Simulation summary

Nd₃Ba₃NaSi₆O₂₀ (space group #40); r2SCAN, Reuss's bound at 300 K; r2SCAN-calculated K_Reuss at 300 K: 88.1 GPa
RhSbO4 (space group Cmmm); DFT (r2SCAN); average volume per atom: 11.1 Å³ per atom
Zn₅CdSe₃S₃ (space group #26); hybrid DFT (HSE06); calculated E_g^dir: 2.55 eV; D_calc: 4.78 g cm⁻³; decomposition energy (negative if stable): 24 meV per atom
dysprosium scandium sulfide DyScS₃ (space group #62), (1 2 1) surface plane; DFT (r2SCAN); specific surface energy: 0.74 J m⁻²
lanthanum titanium oxide La₂Ti₄O₁₁ (space group #173); G0W0 with the Bethe-Salpeter equation (from r2SCAN) (remark: estimated for the indirect exciton, with the direct one at 3.41 eV); calculated E_g^opt (G0W0+BSE): 3.30 eV
TcCrYCaO₆ (space group #4); r2SCAN+U; calculated E_g^dir: 2.11 eV; calculated band-gap energy (incl. SOC): 1.40 eV
zinc aluminum tin nitride ZnAl₂SnN₄ (space group #111); DD-r2SCANH with spin-orbit coupling; DD-r2SCANH minimum direct gap minus fundamental gap: 0.00 eV
wurtzite boron arsenide (space group #186); hybrid DFT (HSE06); calculated E_g^dir: 2.98 eV; calculated band-gap energy (incl. SOC): 1.70 eV [experiment: BAs (F-43m): smallest direct gap = 4.12 eV (298 K, ellipsometry); BAs (cubic (zinc blende), F-43m): band gap = 1.82 eV (single crystal, 300 K, UV-visible absorption)]
spinel magnesium scandium sulfide, temperature: 300; hybrid DFT (HSE06); lattice thermal conductivity along the most conductive direction at 300 K from the Boltzmann transport equation with HSE06: 10.74 W/m·K; isotopically pure mean κ_L at 300 K (HSE06, BTE): 10.83 W/m·K; relative weight of the four-phonon channel in the scattering of phonons that carry heat, from HSE06-based Boltzmann transport at 300 K: 6.0 %; MFP below which phonons contribute 50% of κ_lat at 300 K (HSE06, BTE): 119.3 nm; 300 K lattice thermal conductivity (LTC) along a from the Peierls–Boltzmann equation using HSE06: 10.74 W/m·K; lattice thermal conductivity along the b axis at 300 K from the Boltzmann transport equation with HSE06: 10.74 W/m·K
HfSc₃Si₄O₁₃N (space group #10); DFT (r2SCAN); magnetic moment per atom: 0.00 Bohr magnetons per atom
Y4RhAl12 (space group Im-3m); DFT (r2SCAN); D_calc: 4.09 g cm⁻³; decomposition energy (negative if stable): 22 meV per atom; cohesion energy: 4.42 eV per atom; DOS at E_F: 0.27 per eV per atom
(11-23) MgNiB₂O₆ surface (space group #148), no spin; r2SCAN+U; specific surface energy: 1.86 J m⁻²
MgGeN2 (space group P41212); DFT (r2SCAN); D_calc: 4.28 g cm⁻³; decomposition energy (negative if stable): 37 meV per atom; cohesion energy: 4.49 eV per atom [experiment: MgGeN2 (Pna21): density = 4.41 g/cm³ (X-ray density, X-ray powder diffraction)]
alpha′-CoFe; the RPA on formation and cohesion (on r2SCAN's orbitals); E_coh (RPA): 4.34 eV per atom
GaVO4 (space group C2/m); r2SCAN+U; ε_∞: 5.08; min. optical phonon freq. (Γ point): 98 1/cm; ω_max(Γ) with LO–TO splitting: 1058 1/cm; ω_min of the polar optical modes: 130 1/cm; birefringence Δn at zero frequency: 4.48
magnesium metagermanate ilmenite, temperature: 300; Boltzmann equation in r2SCAN; average lattice thermal conductivity at 300 K (r2SCAN): 17.0 W/m·K; r2SCAN BTE phonon thermal conductivity κ_ph in the direction of poorest heat conduction at 300 K: 14.70 W/m·K; highest-to-lowest directional ratio of lattice thermal conductivity κ_l at 300 K obtained by solving the BTE with r2SCAN force constants: 1.23; average phonon linewidth-to-frequency ratio at 300 K from the Boltzmann transport equation with r2SCAN: 1.16 %; relative coherence contribution to the lattice thermal conductivity at 300 K (BTE, r2SCAN): 2.14 %
bismuth iridium telluride BiIrTe₆ (space group #148); DFT (r2SCAN); D_calc: 7.47 g cm⁻³; decomposition energy (negative if stable): 112 meV per atom; cohesion energy: 3.00 eV per atom; DOS at E_F: 0.19 per eV per atom
ordered Hg₀.₅Cd₀.₅I₂ (space group #115); DFT (r2SCAN); D_calc: 5.26 g cm⁻³; decomposition energy (negative if stable): 2 meV per atom; cohesion energy: 1.64 eV per atom
Au3NbTe4 (space group P-43m); r2SCAN+rVV10; rigidity modulus: 19 GPa; Young's modulus E: 47 GPa
Ba-Mg-Au compound Ba₃MgAu₃ (space group #12); DFT (r2SCAN); E_f: -0.68 eV per atom
tantalum copper silicide TaCuSi (space group #62), (2 1 0) surface plane; DFT (r2SCAN); WF: 4.70 eV
Ba2LaAu2Zn (space group P4/mmm); DFT (r2SCAN); average volume per atom: 30.6 Å³ per atom
Ti-W compound TiW₄ (space group #166); DFT (r2SCAN); rigidity modulus: 113 GPa; Young's modulus E: 299 GPa
layered lithium chromium oxide; r2SCAN+U; bulk modulus: 139 GPa [experiment: bulk modulus = 161 GPa]
WSnScBaO₅N (space group #8); DFT (r2SCAN); D_calc: 6.93 g cm⁻³; cohesion energy: 6.01 eV per atom
Si₃F₁₀ (space group #1); an independent-particle absorption spectrum (r2SCAN, shifted to HSE06's gap); calculated absorption onset relative to the band gap: 0.00 eV; birefringence at a wavelength of 589 nm: 0.233; real part of the complex refractive index at 589 nm: 1.37
zirconium tungsten rhenium nitride ZrWRe₂N₆ (space group #40); hybrid DFT (HSE06); calculated E_g^dir: 0.42 eV
BeMo3Se4 (space group P1); DFT (r2SCAN); D_calc: 6.47 g cm⁻³; cohesion energy: 4.42 eV per atom
monoclinic Ga2S3 (space group Cc); r2SCAN+rVV10; calculated E_g^dir: 2.33 eV [experiment: band gap = 2.8 eV]
Ti2CN (space group R-3m); r2SCAN, for the best-conducting or the mean polarisation (remark: above a zero of ε1 at 1.71 eV that is too damped to count); E_pl of the lowest plasmon mode (best-conducting or average polarization): 12.21 eV
ordered Cd₀.₅Zn₀.₅Sb₁.₅As₀.₅ (space group #76); hybrid DFT (HSE06); calculated energy gap: 0.74 eV
ordered W₀.₅Mo₀.₅Te₂ (space group #187); HSE06+D3; calculated energy gap: 0.92 eV